Simulation summary

| formula | symmetry | functional | remark | result | experiment |
|---|---|---|---|---|---|
| Cu1 La3 O6 | P2/m | HSE06 hybrid DFT | - | lattice thermal conductivity along a at 300 K by the Boltzmann equation in HSE06 5.37 W/(m K); lattice thermal conductivity along b at 300 K by the Boltzmann equation in HSE06 5.19 W/(m K); lattice thermal conductivity along c at 300 K by the Boltzmann equation in HSE06 4.41 W/(m K); free path beyond which half of the heat is carried at 300 K by the Boltzmann equation in HSE06 21.3 nm; mean lattice thermal conductivity with one isotope of each element at 300 K by the Boltzmann equation in HSE06 4.94 W/(m K); share of the heat-carrying phonons' scattering that is by four-phonon collisions at 300 K by the Boltzmann equation in HSE06 8.4 % | - |
| F3 Mg1 O3 Sn1 V1 | Pca2_1 | HSE06 hybrid DFT | without scattering by spins | lattice thermal conductivity along a at 300 K by the Boltzmann equation in HSE06 8.48 W/(m K); lattice thermal conductivity along b at 300 K by the Boltzmann equation in HSE06 4.81 W/(m K); lattice thermal conductivity along c at 300 K by the Boltzmann equation in HSE06 9.87 W/(m K); mean lattice thermal conductivity with one isotope of each element at 300 K by the Boltzmann equation in HSE06 7.89 W/(m K); lattice thermal conductivity in its best direction at 300 K by the Boltzmann equation in HSE06 9.87 W/(m K) | - |
| rock-salt ZnO | Fm-3m | HSE06 hybrid DFT | - | lattice thermal conductivity along a at 300 K by the Boltzmann equation in HSE06 10.03 W/(m K); lattice thermal conductivity along b at 300 K by the Boltzmann equation in HSE06 10.03 W/(m K); lattice thermal conductivity along c at 300 K by the Boltzmann equation in HSE06 10.03 W/(m K); free path beyond which half of the heat is carried at 300 K by the Boltzmann equation in HSE06 45.1 nm; mean lattice thermal conductivity with one isotope of each element at 300 K by the Boltzmann equation in HSE06 10.15 W/(m K); share of the heat-carrying phonons' scattering that is by four-phonon collisions at 300 K by the Boltzmann equation in HSE06 19.0 % | ZnO (P63mc): thermal conductivity = 54 W/(m K) (single crystal, along c, 300 K); ZnO (wurtzite, P63mc): thermal conductivity = 60 W/(m K) (in the basal plane) |
| cubic Sc2O3 | Ia-3 | HSE06 hybrid DFT | - | lattice thermal conductivity along a at 300 K by the Boltzmann equation in HSE06 14.25 W/(m K); lattice thermal conductivity along b at 300 K by the Boltzmann equation in HSE06 14.25 W/(m K); lattice thermal conductivity along c at 300 K by the Boltzmann equation in HSE06 14.25 W/(m K); free path beyond which half of the heat is carried at 300 K by the Boltzmann equation in HSE06 71.8 nm; mean lattice thermal conductivity with one isotope of each element at 300 K by the Boltzmann equation in HSE06 14.29 W/(m K); share of the heat-carrying phonons' scattering that is by four-phonon collisions at 300 K by the Boltzmann equation in HSE06 2.0 % | thermal conductivity = 17 W/(m K) (bixbyite, 298 K), thermal conductivity = 16.5 W/(m K) (undoped) |
| Ca1 O4 Sr1 | C2 | HSE06 hybrid DFT | - | lattice thermal conductivity along a at 300 K by the Boltzmann equation in HSE06 5.55 W/(m K); lattice thermal conductivity along b at 300 K by the Boltzmann equation in HSE06 5.34 W/(m K); lattice thermal conductivity along c at 300 K by the Boltzmann equation in HSE06 4.64 W/(m K); free path beyond which half of the heat is carried at 300 K by the Boltzmann equation in HSE06 17.6 nm; mean lattice thermal conductivity with one isotope of each element at 300 K by the Boltzmann equation in HSE06 5.27 W/(m K); share of the heat-carrying phonons' scattering that is by four-phonon collisions at 300 K by the Boltzmann equation in HSE06 10.6 % | - |
| Ge2 Si1 Sn1 | I-42d | HSE06 hybrid DFT | - | lattice thermal conductivity along a at 300 K by the Boltzmann equation in HSE06 31.46 W/(m K); lattice thermal conductivity along b at 300 K by the Boltzmann equation in HSE06 31.46 W/(m K); lattice thermal conductivity along c at 300 K by the Boltzmann equation in HSE06 27.20 W/(m K); free path beyond which half of the heat is carried at 300 K by the Boltzmann equation in HSE06 450.1 nm; mean lattice thermal conductivity with one isotope of each element at 300 K by the Boltzmann equation in HSE06 34.40 W/(m K); share of the heat-carrying phonons' scattering that is by four-phonon collisions at 300 K by the Boltzmann equation in HSE06 8.0 % | - |
| Cu1 F4 Sr1 | I4/mcm | HSE06 hybrid DFT | without scattering by spins | lattice thermal conductivity along a at 300 K by the Boltzmann equation in HSE06 3.49 W/(m K); lattice thermal conductivity along b at 300 K by the Boltzmann equation in HSE06 3.49 W/(m K); lattice thermal conductivity along c at 300 K by the Boltzmann equation in HSE06 3.64 W/(m K); mean lattice thermal conductivity with one isotope of each element at 300 K by the Boltzmann equation in HSE06 3.54 W/(m K); lattice thermal conductivity in its best direction at 300 K by the Boltzmann equation in HSE06 3.64 W/(m K) | - |
| Ge1 Si4 Sn1 | P2/m | HSE06 hybrid DFT | - | lattice thermal conductivity along a at 300 K by the Boltzmann equation in HSE06 20.85 W/(m K); lattice thermal conductivity along b at 300 K by the Boltzmann equation in HSE06 28.60 W/(m K); lattice thermal conductivity along c at 300 K by the Boltzmann equation in HSE06 10.11 W/(m K); free path beyond which half of the heat is carried at 300 K by the Boltzmann equation in HSE06 121.2 nm; mean lattice thermal conductivity with one isotope of each element at 300 K by the Boltzmann equation in HSE06 21.28 W/(m K); share of the heat-carrying phonons' scattering that is by four-phonon collisions at 300 K by the Boltzmann equation in HSE06 8.5 % | - |
| Mg1 S2 Zn1 | Pna2_1 | HSE06 hybrid DFT | - | lattice thermal conductivity along a at 300 K by the Boltzmann equation in HSE06 12.34 W/(m K); lattice thermal conductivity along b at 300 K by the Boltzmann equation in HSE06 12.86 W/(m K); lattice thermal conductivity along c at 300 K by the Boltzmann equation in HSE06 13.43 W/(m K); free path beyond which half of the heat is carried at 300 K by the Boltzmann equation in HSE06 170.6 nm; mean lattice thermal conductivity with one isotope of each element at 300 K by the Boltzmann equation in HSE06 13.32 W/(m K); share of the heat-carrying phonons' scattering that is by four-phonon collisions at 300 K by the Boltzmann equation in HSE06 8.1 % | - |
| β-HfMo2O8 | C2/c | HSE06 hybrid DFT | - | lattice thermal conductivity along a at 300 K by the Boltzmann equation in HSE06 2.58 W/(m K); lattice thermal conductivity along b at 300 K by the Boltzmann equation in HSE06 1.95 W/(m K); lattice thermal conductivity along c at 300 K by the Boltzmann equation in HSE06 2.58 W/(m K); free path beyond which half of the heat is carried at 300 K by the Boltzmann equation in HSE06 13.6 nm; mean lattice thermal conductivity with one isotope of each element at 300 K by the Boltzmann equation in HSE06 2.48 W/(m K); share of the heat-carrying phonons' scattering that is by four-phonon collisions at 300 K by the Boltzmann equation in HSE06 21.3 % | - |
| Cs1 Cu1 P1 Se2 Te1 | P2_1/c | HSE06 hybrid DFT | - | lattice thermal conductivity along a at 300 K by the Boltzmann equation in HSE06 0.37 W/(m K); lattice thermal conductivity along b at 300 K by the Boltzmann equation in HSE06 0.30 W/(m K); lattice thermal conductivity along c at 300 K by the Boltzmann equation in HSE06 0.58 W/(m K); free path beyond which half of the heat is carried at 300 K by the Boltzmann equation in HSE06 10.4 nm; mean lattice thermal conductivity with one isotope of each element at 300 K by the Boltzmann equation in HSE06 0.36 W/(m K); share of the heat-carrying phonons' scattering that is by four-phonon collisions at 300 K by the Boltzmann equation in HSE06 19.0 % | - |
| rutile GeO2 | P42/mnm | HSE06 hybrid DFT | - | lattice thermal conductivity along a at 300 K by the Boltzmann equation in HSE06 38.28 W/(m K); lattice thermal conductivity along b at 300 K by the Boltzmann equation in HSE06 38.28 W/(m K); lattice thermal conductivity along c at 300 K by the Boltzmann equation in HSE06 62.82 W/(m K); free path beyond which half of the heat is carried at 300 K by the Boltzmann equation in HSE06 63.7 nm; mean lattice thermal conductivity with one isotope of each element at 300 K by the Boltzmann equation in HSE06 48.92 W/(m K); share of the heat-carrying phonons' scattering that is by four-phonon collisions at 300 K by the Boltzmann equation in HSE06 2.5 % | GeO2 (P42/mnm): thermal conductivity = 52.9 W/(m K) (film, 1100 nm, along c, 300 K, time-domain thermoreflectance) |